Relaxed structures from a DFT study of Ag on Al's site in LaAlO3 (R-3c)

They can include metastable forms and reference structures, such as a clean host or a free molecule. Learned potentials proposed many of the starting structures, and made any amorphous part.

A periodic cell (AgAl39La40O120, atomic moments summing to 1.9 μB), relaxed in r2SCAN:
200
Lattice="-2.6844 -4.6495 13.1107 8.0532 7.7492 8.7405 -13.4219 1.5498 4.3702" pbc="T T T"
Ag 0 0 0
La -5.374 0.005 3.285
O -2.875 -0.012 3.315
La 0.001 0.003 3.286
O -1.259 2.193 3.3
O 1.434 2.538 3.34
Al -8.039 1.556 4.367
Al -2.691 1.551 4.375
O -9.493 0.914 5.427
O 1.248 0.9 5.442
La -2.681 -1.548 5.469
O -6.808 0.628 5.483
O -1.435 0.632 5.477
O -4.129 0.936 5.457
O -7.896 3.091 5.485
La -5.367 3.104 5.465
O -2.533 3.096 5.473
La -0.004 3.096 5.468
O 2.853 3.075 5.507
Al -5.365 0.005 6.556
Al -0.001 -0.002 6.558
Al -2.684 4.65 6.555
Al 2.679 4.642 6.555
O -9.268 -0.594 7.65
O -3.912 -0.605 7.617
O -10.902 1.574 7.623
O -5.53 1.562 7.641
La -2.682 1.559 7.643
O -0.149 1.557 7.638
O -3.946 3.743 7.649
La 5.327 6.184 7.648
O -6.601 -0.915 7.677
O -1.243 -0.904 7.679
La -8.045 1.565 7.653
O 1.419 3.749 7.659
O -9.312 3.755 7.662
O -6.629 4.03 7.659
O -1.266 4.014 7.653
O 4.101 4.023 7.661
Al -8.053 -1.549 8.74
Al -2.69 -1.544 8.737
Al -10.74 3.106 8.746
Al -5.364 3.1 8.739
Al -0.001 3.1 8.739
O -4.173 -2.157 9.751
O -13.28 -0.01 9.847
La -10.744 0 9.84
La -5.374 0.014 9.827
La -0.001 0.015 9.832
O -9.482 2.166 9.826
O -4.103 2.175 9.822
O 1.261 2.187 9.831
O -1.421 2.45 9.82
O -6.795 2.457 9.828
La -8.064 4.637 9.833
O -5.181 4.62 9.845
La -2.671 4.646 9.828
O 0.147 4.64 9.841
La 2.671 4.63 9.836
O -1.439 6.824 9.847
O 1.223 7.111 9.798
O -1.453 -2.476 9.854
O -7.886 -0.017 9.862
O -2.53 -0.009 9.853
O 3.861 6.794 9.88
O 6.418 7.153 9.858
Al -5.411 -3.069 10.892
Al -8.058 1.549 10.929
Al 2.684 1.55 10.926
Al -2.683 1.561 10.921
Al -5.372 6.148 10.887
Al 0.003 6.197 10.921
Al 5.322 6.173 10.961
O -3.955 -3.526 11.922
O -5.658 7.663 11.884
O -10.894 -1.55 12.015
La -8.071 -1.544 12.015
O -5.583 -1.496 11.971
La -2.667 -1.492 12.016
O -0.151 -1.528 12.006
O -9.312 0.637 12.034
O -3.946 0.66 12.031
O 1.427 0.653 12.025
O -11.986 0.925 12.003
O -1.259 0.931 12.022
O -6.635 0.954 12.037
La -10.743 3.1 12.017
O -8.241 3.1 12.008
La -5.366 3.087 12.018
O -2.841 3.117 11.992
La 0.006 3.101 12.022
O 2.531 3.103 12.012
O -6.635 5.238 12.007
O -1.249 5.292 12.031
O -3.94 5.579 12.033
O 1.44 5.566 12.002
La -2.646 7.717 12.018
O -0.14 7.755 12.008
O 4.127 5.26 12.055
Al -10.742 0.005 13.108
Al -5.38 0.009 13.107
Al 0.009 0.014 13.114
Al -8.062 4.636 13.108
Al -2.673 4.641 13.114
Al 2.689 4.645 13.114
O -7.913 -3.105 14.214
La -5.407 -3.067 14.203
O -9.492 -0.917 14.219
O -4.113 -0.929 14.189
O -12.18 -0.611 14.166
O -6.804 -0.642 14.19
O -1.418 -0.589 14.215
O -10.585 1.547 14.21
La -8.059 1.548 14.2
O -5.212 1.533 14.229
O 0.188 1.55 14.213
La 2.69 1.549 14.206
La -2.687 1.563 14.203
O -6.794 3.718 14.2
O -1.417 3.697 14.184
O 3.933 3.724 14.219
O -9.479 3.997 14.197
O -4.107 3.99 14.191
O 1.258 4.013 14.187
La -5.386 6.142 14.206
O -7.903 6.177 14.215
La 0.019 6.195 14.206
O 2.841 6.199 14.207
O -2.395 -3.013 14.337
O -2.47 6.146 14.251
O -4.098 8.176 14.299
Al -13.375 -1.523 15.261
Al -8.056 -1.547 15.301
Al -2.681 -1.498 15.334
Al -5.37 3.089 15.301
Al 0.005 3.101 15.293
Al -2.642 7.719 15.329
O -11.914 -2.144 16.342
O -14.472 -2.504 16.363
O -9.276 -2.462 16.423
O -6.613 -2.175 16.373
La -10.724 0.018 16.387
O -8.2 0.01 16.38
La -5.382 0.004 16.394
O -2.872 0.03 16.377
La 0.012 0.013 16.389
O -6.632 2.2 16.402
O -1.259 2.193 16.394
O -9.315 2.462 16.39
O -3.95 2.474 16.399
O 1.429 2.484 16.396
La -8.053 4.634 16.392
La -2.68 4.636 16.395
La 2.692 4.649 16.381
O -5.523 4.659 16.368
O -0.167 4.667 16.36
O 5.227 4.66 16.375
O -6.6 7.126 16.367
O -3.881 6.808 16.471
Al -8.052 1.55 17.483
Al -2.689 1.549 17.482
Al 2.687 1.544 17.476
Al -5.364 6.194 17.485
O -6.81 5.554 18.543
O -1.452 5.565 18.544
La -13.38 -1.535 18.573
O -12.154 0.626 18.56
O -6.788 0.636 18.57
O -1.423 0.619 18.562
O -9.472 0.9 18.563
O -4.107 0.907 18.572
O 1.259 0.894 18.56
O -7.905 3.092 18.584
La -5.37 3.091 18.579
O -2.523 3.088 18.58
La -0.009 3.084 18.567
O 2.848 3.076 18.598
O 1.215 5.244 18.572
O -4.141 5.255 18.605
Al -10.733 0.008 19.667
Al -2.688 4.644 19.665
Al -8.052 4.651 19.664
O -10.907 1.575 20.715
O -5.52 1.553 20.749
O -0.158 1.558 20.737
O -6.618 4.017 20.744
O -1.245 4.022 20.739
La -2.685 1.545 20.755
La -8.05 1.553 20.754
O -9.301 3.75 20.779
O -3.924 3.713 20.765
O 1.44 3.735 20.795
La -5.372 6.198 20.753
Al -5.361 3.099 21.846
Al -0.014 3.094 21.854
O -9.487 2.111 22.882
O -6.793 2.457 22.922
La -8.054 4.646 22.935
La -2.679 4.645 22.937
O -5.177 4.662 22.907

A periodic cell (AgAl39La40O120, charge +2), relaxed in r2SCAN:
200
Lattice="-2.6844 -4.6495 13.1107 8.0532 7.7492 8.7405 -13.4219 1.5498 4.3702" pbc="T T T"
Ag 0 0 0.001
O -2.86 -0.023 3.293
La -0.001 -0.002 3.333
O -1.263 2.173 3.252
O 1.412 2.486 3.289
Al -2.685 1.548 4.369
Al -8.045 1.551 4.369
O -9.492 0.906 5.445
La -2.69 -1.554 5.478
O -6.795 0.641 5.471
O -1.418 0.639 5.458
O -4.105 0.914 5.464
O 1.261 0.906 5.452
O -7.908 3.1 5.468
La -5.368 3.098 5.465
O -2.522 3.101 5.451
La -0.006 3.101 5.476
O 2.838 3.095 5.46
Al 2.669 4.639 6.549
Al -10.684 -0.023 6.592
Al -5.366 0 6.557
Al 0 0 6.559
Al -2.684 4.649 6.556
O -3.939 -0.64 7.644
O -0.154 1.548 7.646
O -10.906 1.555 7.623
La -2.685 1.551 7.641
O -9.319 3.744 7.641
O -3.947 3.732 7.635
O 1.411 3.741 7.64
O 4.09 3.994 7.647
La 5.267 6.167 7.631
O -6.622 -0.916 7.654
O -1.259 -0.913 7.655
O -9.292 -0.623 7.656
O -5.523 1.548 7.65
La -8.03 1.555 7.659
O -6.632 4.008 7.653
O -1.268 4.007 7.651
Al -8.053 -1.55 8.74
Al -2.682 -1.549 8.743
Al -10.74 3.1 8.737
Al -5.36 3.098 8.736
Al 0 3.1 8.737
O -4.129 -2.184 9.821
O -13.272 0.003 9.825
La -10.738 0.001 9.843
O -7.89 -0.004 9.841
La -5.372 0.011 9.824
O -2.53 -0.002 9.842
La 0.006 0.027 9.821
O -9.472 2.187 9.821
O -4.097 2.187 9.823
O 1.273 2.199 9.827
O -6.783 2.457 9.837
O -1.412 2.454 9.832
La -8.061 4.637 9.827
O -5.185 4.637 9.823
La -2.665 4.637 9.816
O 0.15 4.648 9.831
La 2.665 4.627 9.837
O -1.418 6.845 9.839
O 1.261 7.105 9.824
O -1.428 -2.465 9.857
O 3.93 6.825 9.851
O 6.522 7.236 9.878
Al -8.055 1.548 10.926
Al 2.684 1.549 10.926
Al -2.683 1.567 10.918
Al -5.361 6.142 10.889
Al 0.014 6.192 10.919
Al 5.321 6.161 10.963
O -3.897 -3.574 11.983
O -10.892 -1.551 12.022
O -0.165 -1.569 12.04
La -8.077 -1.538 12.01
O -5.545 -1.538 11.998
La -2.659 -1.446 12.003
O -9.322 0.638 12.012
O 1.411 0.633 12.005
O -3.957 0.661 12.017
O -11.999 0.912 12.008
O -6.638 0.915 12.028
O -1.274 0.905 12.023
La -10.737 3.1 12.017
O -8.218 3.094 12.02
La -5.366 3.078 12.011
O -2.84 3.112 12.008
La 0.001 3.098 12.021
O 2.522 3.088 12.028
O -6.634 5.265 11.997
O -1.269 5.302 12.016
O 4.104 5.256 12.026
O 1.422 5.548 12.014
O -3.963 5.577 12.039
O -5.695 7.718 11.974
La -2.607 7.68 12
O -0.135 7.747 12.016
La 2.669 7.748 12.026
Al -10.738 0.01 13.109
Al -5.373 0.005 13.111
Al 0.007 0.009 13.114
Al -8.059 4.64 13.108
Al -2.679 4.644 13.111
Al 2.684 4.64 13.114
La -10.722 -3.1 14.196
O -7.919 -3.098 14.206
O -2.358 -3.069 14.248
La -5.448 -3.03 14.221
O -9.475 -0.899 14.207
O -4.089 -0.928 14.184
O -6.784 -0.653 14.207
O -12.157 -0.607 14.196
O -1.419 -0.615 14.225
O -5.213 1.538 14.215
La 2.685 1.549 14.205
O -10.573 1.561 14.194
La -8.053 1.551 14.2
La -2.687 1.572 14.211
O 0.165 1.555 14.203
O -6.78 3.745 14.2
O -1.415 3.734 14.193
O 3.946 3.737 14.214
O -9.463 4.016 14.218
O -4.096 3.988 14.206
O 1.269 4.01 14.21
La -5.394 6.095 14.22
O -7.889 6.217 14.183
O -2.508 6.187 14.223
La 0.022 6.187 14.211
O 2.839 6.201 14.199
O -4.156 8.223 14.24
Al -13.374 -1.512 15.259
Al -8.067 -1.542 15.303
Al -2.692 -1.493 15.333
Al -5.37 3.082 15.304
Al 0.002 3.101 15.296
O -14.575 -2.586 16.345
O -9.314 -2.455 16.397
O -11.983 -2.175 16.371
O -6.635 -2.196 16.383
La -10.719 0.022 16.384
O -8.204 0.001 16.392
La -5.387 0.011 16.407
O -2.868 0.013 16.399
La 0.01 0.012 16.396
O -6.641 2.195 16.39
O -1.269 2.191 16.385
O -9.325 2.45 16.395
O -3.956 2.462 16.4
O 1.419 2.462 16.401
La -8.06 4.624 16.402
La -2.68 4.638 16.398
La 2.685 4.649 16.377
O 5.219 4.646 16.397
O -5.523 4.651 16.381
O -0.164 4.653 16.381
O -3.924 6.834 16.402
O -6.625 7.116 16.366
Al -8.053 1.549 17.485
Al 2.688 1.549 17.485
Al -2.693 1.55 17.486
Al -5.371 6.198 17.479
La -13.32 -1.518 18.591
O -6.784 0.641 18.572
O -1.421 0.641 18.569
O -12.143 0.655 18.576
O -9.463 0.908 18.582
O -4.105 0.918 18.588
O 1.267 0.905 18.581
O -7.898 3.1 18.576
La -5.368 3.098 18.581
O -2.53 3.101 18.572
La -0.022 3.093 18.562
O 2.854 3.095 18.599
O -4.114 5.29 18.578
O 1.238 5.272 18.566
O -6.793 5.563 18.568
O -1.431 5.566 18.568
Al 2.631 4.672 19.631
Al -10.721 0.01 19.673
Al -8.053 4.65 19.663
Al -2.687 4.649 19.665
La -8.046 1.548 20.745
La -5.364 6.203 20.743
O -5.531 1.548 20.772
La -2.685 1.55 20.757
O -0.145 1.549 20.754
O -10.89 1.554 20.762
O -9.313 3.743 20.77
O -3.948 3.736 20.759
O 1.439 3.742 20.777
O -6.634 4.011 20.764
O -1.258 4.009 20.751
Al -5.367 3.101 21.853
Al -0.008 3.098 21.853
O -9.465 2.164 22.933
La -8.051 4.651 22.888
O -5.193 4.672 22.929
O -6.79 2.476 22.97

A periodic cell (AgAl39La40O120, charge -1, atomic moments summing to 1 μB), relaxed in r2SCAN:
200
Lattice="-2.6844 -4.6495 13.1107 8.0532 7.7492 8.7405 -13.4219 1.5498 4.3702" pbc="T T T"
Ag 0 0 0
La -0.006 0.015 3.24
La -5.376 0.007 3.282
O -1.278 2.175 3.272
O -2.916 -0.031 3.359
O 1.423 2.572 3.406
Al -8.045 1.555 4.37
Al -2.693 1.554 4.378
La -2.672 -1.545 5.466
O -6.789 0.635 5.467
O -1.421 0.646 5.468
O -9.469 0.918 5.459
O 1.267 0.907 5.476
O -4.116 0.967 5.496
O -7.875 3.099 5.473
La -5.369 3.109 5.465
O -2.508 3.117 5.451
La 0.002 3.094 5.471
O 2.883 3.076 5.519
Al -5.364 0.008 6.556
Al -0.001 -0.002 6.553
Al -2.684 4.65 6.555
Al 2.688 4.643 6.561
O -6.613 -0.932 7.647
O -1.261 -0.911 7.649
O -3.926 -0.613 7.627
O -10.925 1.576 7.636
La -8.052 1.566 7.649
La -2.682 1.553 7.643
O -9.327 3.746 7.641
O -3.957 3.717 7.616
O 1.407 3.741 7.643
O -9.283 -0.597 7.667
O -5.556 1.549 7.662
O -0.159 1.548 7.654
O -6.644 4.025 7.666
O -1.275 4.006 7.662
O 4.092 4.023 7.68
La 5.358 6.187 7.652
Al -8.053 -1.55 8.74
Al -2.689 -1.547 8.741
Al -5.364 3.095 8.736
Al -0.001 3.099 8.742
Al -10.743 3.112 8.753
O -1.432 -2.462 9.831
O -4.162 -2.147 9.767
O -13.269 0 9.834
La -10.754 0.001 9.836
O -7.862 -0.01 9.846
La -5.368 0.011 9.83
O -2.518 0 9.838
La -0.01 0.011 9.834
O -9.469 2.162 9.809
O -4.092 2.176 9.815
O 1.271 2.191 9.825
O -1.41 2.457 9.838
La -8.067 4.63 9.832
O -5.144 4.621 9.806
La -2.664 4.644 9.833
O 0.16 4.649 9.831
La 2.676 4.641 9.831
O -1.424 6.83 9.835
O 1.24 7.12 9.822
O -6.786 2.474 9.857
O 3.879 6.803 9.863
O 6.451 7.186 9.959
Al -5.412 -3.068 10.889
Al -8.064 1.542 10.929
Al -2.68 1.55 10.924
Al 2.685 1.55 10.926
Al -5.385 6.111 10.864
Al 0.002 6.199 10.923
Al 5.322 6.178 10.962
O -4.006 -3.532 11.94
O -6.663 5.135 11.94
O -5.724 7.513 11.884
O -10.924 -1.569 12.038
La -8.072 -1.552 12.016
O -5.603 -1.496 11.98
O -0.19 -1.549 12.043
O -9.329 0.603 12
O -3.956 0.646 12.012
O 1.418 0.621 11.989
O -12.003 0.909 12.016
O -6.651 0.947 12.047
O -1.259 0.924 12.023
La -10.752 3.096 12.02
O -8.292 3.063 12.04
La -5.36 3.077 12.018
O -2.842 3.097 12.009
La 0.004 3.098 12.024
O 2.506 3.088 12.034
O 4.11 5.234 12.012
O -1.254 5.28 12.013
O -3.94 5.545 12.03
O 1.429 5.563 12.012
La -2.675 7.722 12.025
O -0.158 7.747 12.019
La -2.678 -1.527 12.052
Al -10.743 0.001 13.109
Al -5.384 0.012 13.109
Al 0.011 0.023 13.119
Al -8.063 4.627 13.102
Al -2.669 4.637 13.112
Al 2.69 4.649 13.112
O -7.895 -3.098 14.202
La -5.379 -3.072 14.196
O -9.483 -0.913 14.209
O -4.113 -0.895 14.192
O -12.163 -0.585 14.21
O -6.799 -0.631 14.209
La -8.057 1.55 14.198
O -10.56 1.562 14.187
O -5.211 1.553 14.212
La -2.692 1.573 14.203
O 0.239 1.587 14.181
La 2.7 1.554 14.201
O -6.794 3.725 14.198
O -1.402 3.703 14.175
O 3.95 3.74 14.206
O -9.47 4.028 14.233
O -4.097 4.003 14.209
O 1.276 4.047 14.222
O -2.45 6.145 14.241
O -7.863 6.198 14.179
La -5.374 6.177 14.169
La 0.019 6.202 14.206
O 2.87 6.219 14.183
O -2.33 -2.863 14.336
O -1.39 -0.486 14.281
O -4.048 8.181 14.281
Al -13.376 -1.528 15.26
Al -8.055 -1.549 15.298
Al -5.373 3.1 15.297
Al 0.011 3.108 15.292
Al -2.642 7.718 15.332
Al -2.668 -1.461 15.357
O -14.504 -2.537 16.263
O -9.293 -2.47 16.4
O -11.932 -2.153 16.358
O -6.63 -2.181 16.386
La -10.728 0.009 16.392
O -8.213 0.001 16.39
La -5.389 0.005 16.388
O -2.909 0.028 16.416
La 0.015 0.019 16.39
O -6.643 2.192 16.383
O -1.267 2.176 16.364
O -9.324 2.458 16.396
O -3.961 2.474 16.406
O 1.415 2.488 16.413
La -8.042 4.639 16.387
O -5.535 4.65 16.383
La -2.685 4.639 16.391
La 2.7 4.648 16.386
O 5.215 4.65 16.388
O -0.192 4.66 16.375
O -6.621 7.112 16.39
O -3.892 6.797 16.454
Al 2.689 1.538 17.468
Al -8.052 1.551 17.48
Al -2.689 1.555 17.486
Al -5.365 6.197 17.481
O -12.145 0.626 18.542
La -13.412 -1.538 18.57
O -6.778 0.644 18.56
O -1.409 0.624 18.555
O -9.46 0.909 18.579
O -4.096 0.933 18.605
O 1.274 0.904 18.581
O -7.894 3.101 18.568
La -5.371 3.097 18.578
O -2.498 3.101 18.56
La -0.001 3.084 18.572
O 2.872 3.073 18.586
O 1.23 5.247 18.554
O -4.127 5.263 18.595
O -6.792 5.561 18.573
O -1.441 5.582 18.574
Al -10.741 0.007 19.661
Al -2.69 4.642 19.665
Al -8.052 4.651 19.668
O -10.936 1.573 20.702
O -0.178 1.551 20.748
O -9.32 3.743 20.746
O -3.937 3.683 20.726
O -5.545 1.533 20.771
La -2.684 1.541 20.756
La -8.055 1.555 20.751
O 1.416 3.731 20.763
O -6.633 4.004 20.753
O -1.265 4.014 20.755
La -5.383 6.195 20.756
Al -5.361 3.096 21.843
Al -0.008 3.095 21.852
O -9.476 2.077 22.815
O -6.775 2.474 22.949
La -2.678 4.643 22.938
O -5.137 4.681 22.862
La -8.047 4.634 22.982

A periodic cell (AgAl39La40O120, charge +1, atomic moments summing to 0.9 μB), relaxed in r2SCAN:
200
Lattice="-2.6844 -4.6495 13.1107 8.0532 7.7492 8.7405 -13.4219 1.5498 4.3702" pbc="T T T"
Ag 0 0 0
La -5.373 0.003 3.285
O -2.847 -0.009 3.278
La 0.013 -0.004 3.314
O -1.254 2.192 3.283
O 1.425 2.503 3.298
Al -2.685 1.548 4.364
Al -8.039 1.55 4.371
O -9.485 0.898 5.432
O -4.119 0.915 5.437
O 1.251 0.896 5.437
La -2.685 -1.551 5.473
O -6.799 0.629 5.475
O -1.428 0.63 5.467
O -7.906 3.089 5.484
La -5.365 3.099 5.462
O -2.533 3.091 5.468
La -0.006 3.099 5.469
O 2.839 3.082 5.485
Al -5.362 0.004 6.551
Al 0.001 -0.002 6.561
Al -2.684 4.649 6.555
Al 2.672 4.642 6.551
O -3.913 -0.608 7.613
O -10.888 1.567 7.623
O -5.517 1.564 7.631
La -2.683 1.558 7.639
O -0.146 1.56 7.633
La 5.291 6.184 7.632
O -6.602 -0.906 7.676
O -1.242 -0.903 7.682
O -9.266 -0.601 7.657
La -8.035 1.558 7.656
O -3.944 3.748 7.65
O -9.31 3.756 7.661
O 1.419 3.752 7.658
O -6.625 4.025 7.656
O -1.265 4.014 7.65
O 4.099 4.019 7.653
Al -8.053 -1.55 8.74
Al -2.691 -1.541 8.732
Al -10.737 3.101 8.742
Al -5.361 3.102 8.737
Al 0 3.101 8.737
O -4.174 -2.159 9.744
O -13.283 -0.011 9.848
La -10.738 -0.001 9.845
La -5.377 0.02 9.821
La 0.007 0.02 9.826
O -9.477 2.177 9.827
O -4.101 2.181 9.819
O 1.266 2.189 9.828
O -1.417 2.444 9.818
O -6.79 2.451 9.819
La -8.059 4.639 9.83
O -5.189 4.625 9.849
La -2.667 4.641 9.824
O 0.146 4.64 9.842
La 2.67 4.631 9.835
O -1.432 6.831 9.848
O 1.244 7.101 9.807
O 6.474 7.177 9.809
O -1.459 -2.48 9.867
O -7.892 -0.015 9.865
O -2.536 -0.009 9.855
O 3.906 6.81 9.859
Al -5.422 -3.061 10.883
Al 2.684 1.55 10.926
Al -8.056 1.555 10.929
Al -2.684 1.567 10.918
Al -5.363 6.153 10.894
Al 0.01 6.193 10.921
Al 5.331 6.168 10.958
O -3.96 -3.499 11.92
O -5.655 7.751 11.909
O -10.887 -1.541 12.01
La -8.078 -1.539 12.011
O -5.586 -1.487 11.959
La -2.673 -1.465 11.997
O -0.152 -1.543 12.008
O -9.313 0.654 12.037
O -3.952 0.674 12.031
O 1.419 0.652 12.026
O -11.987 0.926 12.006
O -1.266 0.924 12.024
O -6.638 0.96 12.041
La -10.736 3.102 12.017
O -8.22 3.119 11.998
La -5.367 3.089 12.014
O -2.841 3.127 11.986
La 0.003 3.099 12.02
O 2.534 3.102 12.008
O -6.625 5.285 12.022
O -1.254 5.302 12.033
O -3.949 5.598 12.049
O 1.437 5.561 12.007
La -2.621 7.698 12.024
O -0.131 7.756 12.004
O 4.125 5.27 12.051
Al -10.741 0.008 13.11
Al -5.383 0.011 13.103
Al 0.004 0.003 13.113
Al -8.057 4.646 13.109
Al -2.67 4.638 13.118
Al 2.688 4.641 13.112
O -7.922 -3.107 14.218
La -5.433 -3.049 14.198
O -9.49 -0.911 14.215
O -4.105 -0.949 14.173
O -6.799 -0.652 14.189
O -12.178 -0.622 14.17
O -1.428 -0.635 14.2
O -10.587 1.548 14.213
O -5.213 1.522 14.236
O 0.167 1.531 14.222
La 2.684 1.548 14.206
La -8.058 1.552 14.2
La -2.686 1.56 14.206
O -6.787 3.725 14.197
O -1.415 3.69 14.181
O 3.934 3.723 14.215
O -9.473 3.999 14.196
O -4.101 3.975 14.19
O 1.259 3.996 14.184
La -5.38 6.115 14.225
O -7.901 6.192 14.214
La 0.024 6.188 14.21
O 2.833 6.19 14.212
O -2.397 -3.101 14.313
O -2.467 6.136 14.262
O -4.093 8.148 14.301
Al -13.384 -1.519 15.264
Al -8.063 -1.544 15.3
Al -2.69 -1.503 15.327
Al -5.369 3.082 15.303
Al 0.003 3.094 15.292
Al -2.632 7.71 15.339
O -14.527 -2.528 16.412
O -9.297 -2.452 16.415
O -11.959 -2.161 16.363
O -6.621 -2.182 16.373
La -10.724 0.019 16.384
O -8.199 0.01 16.379
La -5.386 0.006 16.399
O -2.863 0.025 16.372
La 0.009 0.012 16.391
O -6.636 2.204 16.403
O -1.263 2.199 16.402
O -9.319 2.46 16.393
O -3.953 2.469 16.402
O 1.424 2.473 16.395
La -8.059 4.628 16.397
La -2.676 4.632 16.401
La 2.685 4.649 16.377
O -5.517 4.659 16.367
O -0.161 4.665 16.356
O 5.229 4.661 16.373
O -6.594 7.13 16.355
O -3.88 6.809 16.478
Al -8.054 1.549 17.484
Al -2.692 1.547 17.485
Al 2.684 1.549 17.479
Al -5.362 6.19 17.489
O -6.811 5.553 18.54
O -1.451 5.556 18.546
La -13.345 -1.534 18.59
O -12.152 0.631 18.568
O -6.789 0.636 18.571
O -1.427 0.624 18.565
O -9.472 0.897 18.563
O -4.109 0.901 18.571
O 1.257 0.893 18.561
O -7.907 3.09 18.589
La -5.371 3.092 18.583
O -2.536 3.085 18.59
La -0.018 3.091 18.567
O 2.835 3.082 18.599
O -4.141 5.257 18.609
O 1.212 5.251 18.564
Al -10.725 0.008 19.671
Al -2.691 4.645 19.67
Al -8.054 4.651 19.66
O -10.891 1.568 20.736
O -0.147 1.56 20.738
O -1.255 4.02 20.747
La -5.369 6.199 20.749
La -8.048 1.552 20.751
O -5.52 1.558 20.754
La -2.686 1.55 20.759
O -3.934 3.734 20.785
O -9.304 3.754 20.784
O 1.432 3.752 20.79
O -6.625 4.019 20.755
Al -5.368 3.101 21.858
Al -0.014 3.099 21.851
O -9.478 2.147 22.923
O -6.799 2.456 22.938
La -2.678 4.647 22.937
La -8.066 4.655 22.907
O -5.206 4.658 22.944

A periodic cell (AgAl15La16O48, charge -2), relaxed in r2SCAN with forces of up to 0.16 eV/Å left:
80
Lattice="-5.3688 3.0997 8.7405 -5.3688 -3.0997 -8.7405 0 -6.1993 8.7405" pbc="T T T"
La -5.349 -3.074 -5.54
O -5.277 -4.657 -3.253
O -6.784 -2.426 -3.267
O -4.103 -2.24 -3.298
Al -5.378 -3.088 -2.186
La -5.36 -6.165 -1.088
O -6.642 -3.98 -1.075
O -3.961 -3.751 -1.102
O -5.494 -1.539 -1.108
La -2.657 -1.546 -1.051
La -8.103 -1.552 -1.045
Al -2.695 -4.652 0.005
Al -5.375 -0.012 0.004
Ag -5.458 -9.147 0.078
O -6.763 -5.663 1.019
O -6.862 -0.643 1.009
O -4.098 -5.192 1.149
La -5.382 -3.102 1.091
O -2.531 -3.096 1.067
O -1.824 -0.602 1.099
O -7.813 -3.221 1.198
O -9.415 -1.209 1.193
O -4.297 -0.969 1.218
O -4.898 -7.611 1.415
Al -8.015 -1.588 2.228
Al -2.769 -1.575 2.232
Al -5.357 -6.125 2.258
O -6.658 -7.143 3.245
O -1.179 -2.131 3.17
O -8.24 0.073 3.208
La -8.111 -4.674 3.289
La -2.638 -4.658 3.266
O -5.649 -4.596 3.258
O -3.902 -2.543 3.33
O -6.569 -2.083 3.283
La -5.388 0.066 3.287
O -9.22 -2.477 3.424
O -2.912 -0.038 3.371
O -3.961 -6.65 3.486
Al -8.056 -7.742 4.373
Al -2.692 -7.723 4.384
Al -5.384 -3.094 4.376
Al -0.016 -3.083 4.355
O -7.833 -6.136 5.344
O -1.576 -3.654 5.256
O -6.853 -3.639 5.441
O -6.794 0.552 5.362
La -5.378 -6.257 5.48
O -4.211 -4.102 5.481
O -9.559 -4.018 5.521
O -5.14 -1.565 5.473
La -8.109 -1.52 5.468
La -2.662 -1.499 5.462
O -4.089 0.944 5.498
O -2.494 -6.253 5.557
Al -8.002 -4.626 6.511
Al -2.741 -4.599 6.495
Al -5.385 -0.055 6.519
O -1.24 -4.958 7.368
O -9.039 -5.648 7.534
O -5.662 1.376 7.541
O -6.495 -5.236 7.566
O -2.92 -3.021 7.561
O -6.666 -1.006 7.593
O -8.238 -3.124 7.688
La -5.367 -3.087 7.651
O -3.958 -0.619 7.7
O -3.866 -5.57 7.752
Al -2.683 -1.569 8.745
La -8.031 -4.669 9.784
La -2.731 -4.649 9.839
O -6.781 -2.449 9.83
O -4.099 -2.23 9.825
La -5.381 0.019 9.791
O -5.26 -4.659 9.855
Al -5.381 -3.089 10.939
O -6.659 -3.951 12.034
O -3.972 -3.768 12.009
O -5.477 -1.524 11.991
La -5.369 -3.098 14.337

A periodic cell (AgAl15La16O48, charge -2), relaxed in r2SCAN with forces of up to 0.19 eV/Å left:
80
Lattice="-5.3688 3.0997 8.7405 -5.3688 -3.0997 -8.7405 0 -6.1993 8.7405" pbc="T T T"
La -5.43 -3.129 -5.472
O -5.396 -4.584 -3.41
O -4.085 -2.256 -3.303
O -6.762 -2.283 -3.198
Al -5.36 -3.112 -2.206
O -4.001 -3.982 -1.212
La -5.415 -6.196 -1.139
O -6.67 -3.984 -1.132
La -8.051 -1.615 -1.145
La -2.552 -1.484 -1.061
O -5.37 -1.648 -1.007
Al -5.388 -0.02 -0.027
O -5.602 -7.269 0.864
O -8.144 -2.994 0.907
O -2.654 -3.02 0.91
La -5.346 -3.099 1.028
O -6.88 -0.641 1.01
O -1.625 -0.639 1.146
O -4.058 -5.212 1.179
O -4.228 -0.795 1.249
O -6.79 -5.158 1.279
O -9.529 -0.943 1.61
Al -5.387 -6.127 2.201
Al -8.009 -1.609 2.233
Al -2.734 -1.584 2.19
O -6.561 -2.433 3.049
O -3.987 -7.148 3.065
O -1.225 -2.381 3.12
O -6.661 -7.174 3.179
La -8.067 -4.661 3.237
La -2.648 -4.676 3.232
La -5.372 0.037 3.246
O -3.909 -2.551 3.265
O -9.197 -2.56 3.425
O -5.348 -4.804 3.497
O -7.91 -0.138 3.452
O -2.757 -0.144 3.455
Al -5.365 -3.108 4.35
Al -8.064 1.523 4.349
O -7.861 -6.056 5.133
O -2.831 -6.098 5.219
O -5.355 -1.416 5.218
O -1.478 -3.731 5.38
La -2.686 -1.567 5.445
La -5.355 -6.265 5.466
O -6.804 -3.636 5.461
La -8.087 -1.533 5.467
O -4.069 0.941 5.48
O -9.521 -3.865 5.618
O -4.14 -3.777 5.633
O -6.775 0.875 5.575
Al -7.99 -4.653 6.463
Al -2.736 -4.647 6.496
Al -5.382 -0.072 6.505
O -9.101 -5.822 7.204
O -1.393 -5.517 7.298
O -6.555 -5.438 7.449
O -6.698 -1.075 7.523
O -3.966 -0.943 7.45
O -3.953 -5.562 7.669
La -5.371 -3.132 7.666
O -8.148 -3.301 7.832
O -2.628 -3.202 7.788
O -5.444 1.187 7.774
Al -8.067 -1.579 8.72
Al -2.7 -1.549 8.732
Ag -10.409 -6.042 8.798
O -5.418 -4.588 9.704
La -2.621 -4.687 9.788
O -4.104 -2.228 9.81
La -5.358 0.056 9.815
La -8.007 -4.648 9.857
O -6.774 -2.303 9.914
Al -5.359 -3.107 10.908
O -3.978 -3.962 11.867
O -6.679 -3.99 11.973
O -5.37 -1.666 12.128
Al -2.679 -4.649 13.067
Al -5.356 -0.034 13.103
La -5.364 -3.118 14.243
